Calculated properties

Compound  Symmetry  Theory  Result  experiment
lanthanum yttrium tantalum oxide La2YTa3O12  C2/c  DFT (r2SCAN)  high-frequency dielectric constant 4.30; minimum optical phonon frequency at q = 0 47 cm-1; highest optical phonon frequency for q → 0 including the nonanalytic term 825 cm-1; lowest polar phonon frequency 51 cm-1; static birefringence 3.10  -
B3F4N3Sn2  P1  hybrid DFT (HSE06)  high-frequency dielectric constant 2.91; minimum optical phonon frequency at q = 0 4 cm-1; highest optical phonon frequency for q → 0 including the nonanalytic term 1491 cm-1  -
Hf2TiO6  Pbcn  DFT (r2SCAN)  high-frequency dielectric constant 5.03; minimum optical phonon frequency at q = 0 63 cm-1; highest optical phonon frequency for q → 0 including the nonanalytic term 822 cm-1; mean wavenumber of the polar vibrational modes 201 cm-1; smallest principal static dielectric constant 23.0  -
barium magnesium fluoride Ba2MgF6  P-3m1  r²SCAN0  high-frequency dielectric constant 2.34; minimum optical phonon frequency at q = 0 47 cm-1; highest optical phonon frequency for q → 0 including the nonanalytic term 537 cm-1  -
C3CsF15Hf6N6O2  Cm  r²SCANh  high-frequency dielectric constant 2.67; minimum optical phonon frequency at q = 0 25 cm-1; highest optical phonon frequency for q → 0 including the nonanalytic term 2332 cm-1  -
SrC2O2N2  R3c  r²SCANh  high-frequency dielectric constant 2.94; minimum optical phonon frequency at q = 0 39 cm-1; highest optical phonon frequency for q → 0 including the nonanalytic term 1632 cm-1  -
GeO8Ti3  P2  hybrid DFT (HSE06)  high-frequency dielectric constant 5.41; minimum optical phonon frequency at q = 0 132 cm-1; highest optical phonon frequency for q → 0 including the nonanalytic term 867 cm-1  -
Gd5Sc3O12  P1  HSE06, on the structure from r²SCAN  high-frequency dielectric constant 3.82  -
potassium lanthanum titanium oxide KLa5Ti5O18  R3  DFT-PBEsol  high-frequency dielectric constant 6.19; minimum optical phonon frequency at q = 0 54 cm-1; highest optical phonon frequency for q → 0 including the nonanalytic term 801 cm-1; mean wavenumber of the polar vibrational modes 88 cm-1  -
titanium niobium vanadium oxide TiNbVO6  P21  HSE06, on the structure from r²SCAN  high-frequency dielectric constant 5.69  -
GeO2  Pn-3m  B3LYP  high-frequency dielectric constant 3.64; minimum optical phonon frequency at q = 0 125 cm-1; highest optical phonon frequency for q → 0 including the nonanalytic term 1010 cm-1  GeO2 (P42/mnm): electronic permittivity 4.1 (in the basal plane)
strontium zinc oxide SrZnO2  Cmcm  DFT (r2SCAN)  high-frequency dielectric constant 3.87; minimum optical phonon frequency at q = 0 25 cm-1; highest optical phonon frequency for q → 0 including the nonanalytic term 676 cm-1; mean wavenumber of the polar vibrational modes 26 cm-1  -
neodymium actinium beryllium oxide NdAc3Be4O10  P1  DFT (r2SCAN)  high-frequency dielectric constant 4.05; minimum optical phonon frequency at q = 0 51 cm-1; highest optical phonon frequency for q → 0 including the nonanalytic term 907 cm-1; mean wavenumber of the polar vibrational modes 81 cm-1  -
lanthanum tungsten oxide La2W3O12  C222  r²SCAN0  high-frequency dielectric constant 2.61; minimum optical phonon frequency at q = 0 -28 cm-1; highest optical phonon frequency for q → 0 including the nonanalytic term 1029 cm-1  -
O11Sc2Si4  C2/c  DFT (r2SCAN)  high-frequency dielectric constant 3.11; minimum optical phonon frequency at q = 0 84 cm-1; highest optical phonon frequency for q → 0 including the nonanalytic term 1207 cm-1  -
titanium vanadium oxide TiVO4  I41md  HSE06, on the structure from r²SCAN+U  high-frequency dielectric constant 6.84  -
wurtzite AlN  P63mc  DFT (r2SCAN)  high-frequency dielectric constant 4.20; minimum optical phonon frequency at q = 0 250 cm-1; highest optical phonon frequency for q → 0 including the nonanalytic term 924 cm-1  electronic permittivity 4.6
HP-Bi2O3  -  r²SCANh  high-frequency dielectric constant 5.97; minimum optical phonon frequency at q = 0 -24 cm-1; highest optical phonon frequency for q → 0 including the nonanalytic term 630 cm-1  -
zinc beryllium sulfide Zn3BeS4  R3m  r²SCANh  high-frequency dielectric constant 5.10; minimum optical phonon frequency at q = 0 61 cm-1; highest optical phonon frequency for q → 0 including the nonanalytic term 628 cm-1  -
NiTa2O6  P321  HSE06, on the structure from r²SCAN+U  high-frequency dielectric constant 4.94  -
cubic BaO3Zr  -  DFT (r2SCAN)  high-frequency dielectric constant 4.48; minimum optical phonon frequency at q = 0 104 cm-1; highest optical phonon frequency for q → 0 including the nonanalytic term 691 cm-1; mean wavenumber of the polar vibrational modes 126 cm-1; smallest principal static dielectric constant 54.5  electronic permittivity 4
ordered Hg0.4Zn0.6S  C2  r²SCANh  high-frequency dielectric constant 6.17; minimum optical phonon frequency at q = 0 41 cm-1; highest optical phonon frequency for q → 0 including the nonanalytic term 333 cm-1  -
molybdenum oxide MoO3  P212121  hybrid DFT (HSE06)  high-frequency dielectric constant 4.91; minimum optical phonon frequency at q = 0 70 cm-1; highest optical phonon frequency for q → 0 including the nonanalytic term 1027 cm-1  MoO3 (Pnma): electronic permittivity 5.31
LaScO3  P42mc  DFT (r2SCAN)  high-frequency dielectric constant 4.68; minimum optical phonon frequency at q = 0 -82 cm-1; highest optical phonon frequency for q → 0 including the nonanalytic term 695 cm-1  -